Computed values

Formula & Symmetry & Case & measured & Functional & Remark & Result \\
\hline
Ge1 Si1 & R3m, no. 160 & - & - & GFN1-xTB (tight binding) & - & theoretical smallest direct gap 0.332 eV \\
Cd1 O8 Sc4 Zn1 & F-43m, no. 216 & - & - & HSE06 & - & theoretical smallest direct gap 4.750 eV \\
Mo1 Te4 W1 & - & nanosheet & - & PBEsol & - & theoretical band gap 1.05 eV \\
CuAu-ordered InGaP2 & P-4m2 & - & - & PBEsol & - & shear modulus (Hill average) 40.45 GPa; Young's modulus (Hill average) 102.8 GPa; elastic constant C11 135.8 GPa; elastic constant C12 30.14 GPa; elastic constant C13 56.44 GPa \\
Mo3 Nb3 W1 & R3m, no. 160 & under biaxial strain of +3% in the (0001) plane & - & LDA & - & density of states within about 0.2 eV of the Fermi level 0.794 states/eV per atom \\
2H-SnS2 & P-3m1 & +3% biaxial strain in the (0001) plane & - & PBEsol+D3 & - & energy relative to the unstrained cell 16.68 meV/atom; mean in-plane stress, positive in tension 4.013 GPa \\
As3 In4 P1 & Cmm2, no. 35 & - & - & PET-OMAD-S+D3(BJ) (machine-learned potential) & - & volume 26.7 Å³/atom \\
Al3 Ni5 & Cmmm, no. 65 & - & density 6.7 g/cm³ & PBEsol & - & lattice constant a 6.581 Å; lattice constant b 7.389 Å; lattice constant c 3.722 Å; density 6.870 g/cm³; mean distance to the nearest neighbour 2.427 Å; shortest distance from Ni to its first shell of neighbours 2.374 Å \\
NbPtS2Se2 & C2/m & - & - & r2SCAN+rVV10 & - & energy of formation -0.64 eV/atom \\
Y2Ga2AlInN6 & P1 & - & - & LDA & - & mean electron mass 0.38 m_e \\
C2 Si1 Zr1 & P3m1, no. 156 & - & - & PBE & doubtful: it includes the strain energy of another functional's geometry & energy of formation -0.06 eV/atom \\
alpha-PbO & - & - & volume 19.84 Å³/atom (diffraction) & PBE+D3(BJ) & - & volume 20.2 Å³/atom \\
C1 N3 Nb4 & Cmmm, no. 65 & at the lattice parameters of Hf4CN3 & - & LDA & - & theoretical band gap 0.00 eV \\
BaPb2Ti3O9 & Cmmm & - & - & MACE-MPA-0 (machine-learned potential) & without LO-TO splitting & top optical phonon 722 cm-1 \\
RuPt2Ni3Si3 & Amm2 & - & - & PBEsol & - & volume 12.3 Å³/atom \\
ScTaFe3Pt3 & P-4m2 & -1% biaxial strain in the (001) plane & - & AM05 & - & theoretical band gap 0.00 eV \\
Co2 Ge1 Ni2 Si3 & Pm, no. 6 & under biaxial strain of -1% in the (001) plane & - & optB86b-vdW & - & volume 12.1 Å³/atom \\
Cs1 H2 Na1 O2 & Pm, no. 6 & - & - & PBE+D3 & - & energy of formation -1.40 eV/atom \\
η2-AlCu & C2/m, no. 12 & biaxially strained by +2.4% in the (100) plane, cell otherwise fixed & - & PET-MAD-S 1.6 (machine-learned potential) & - & energy relative to the unstrained cell 12.98 meV/atom; mean in-plane stress, positive in tension 6.056 GPa \\
Mn3Ga & Pm & -0.75% biaxial strain in the (001) plane & - & PBEsol & - & volume 11.6 Å³/atom \\
WTiMoS6 & - & sheet, -1% uniaxial strain in its plane, at right angles to a shortest lattice vector & - & GFN1-xTB (tight binding) & - & energy relative to the unstrained cell 0.530 meV/atom; uniaxial stress, positive in tension -0.734 N/m \\
Au1 Cl2 Na1 & P4/mmm, no. 123 & - & - & SevenNet-0 (machine-learned potential) & - & elastic constant C11 38.42 GPa; elastic constant C12 29.53 GPa; elastic constant C13 32.17 GPa; elastic constant C33 76.92 GPa; elastic constant C44 6.47 GPa \\
Au & - & - & - & PBE+SOC & - & density of states within about 0.2 eV of the Fermi level 0.308 states/eV per atom; mean Fermi velocity 12.70 10⁵ m/s \\
Ge2 Sb1 Sc1 Te5 & P3m1, no. 156 & - & - & r2SCAN+rVV10 & - & hole mass (harmonic mean over directions) 0.085 m_e \\
Ba3Sr2Cr5O14 & P-3m1 & - & - & r2SCAN & - & net moment 0.00 μB/atom \\
Cl2 Co1 & - & nanosheet, uniaxially strained in-plane by +2%, normal to a shortest lattice vector, remaining dimensions unchanged & - & PBE & without LO-TO splitting & top optical phonon 239 cm-1 \\
NbWSe4 & P-6m2 & -3.6% biaxial strain in the (0001) plane & - & LDA & without LO-TO splitting & top optical phonon 326 cm-1 \\
O4 Si1 Sn1 & C2, no. 5 & - & - & MS2 & - & mean electron mass 0.62 m_e \\
Zn2SSe & R3m & - & - & PBEsol & - & theoretical smallest direct gap 1.415 eV \\
I1 Tl1 & - & nanosheet, biaxial strain ε_∥ = +1% & - & WC & - & mean electron mass 0.29 m_e \\
Al1 La1 O6 Sc2 & R3, no. 146 & at 3 gigapascals & - & PBE & - & hole mass (harmonic mean over directions) 2.088 m_e \\
Mg3B2CrO8 & Pc & - & - & r2SCAN & - & largest spin moment on one atom 2.150 μB \\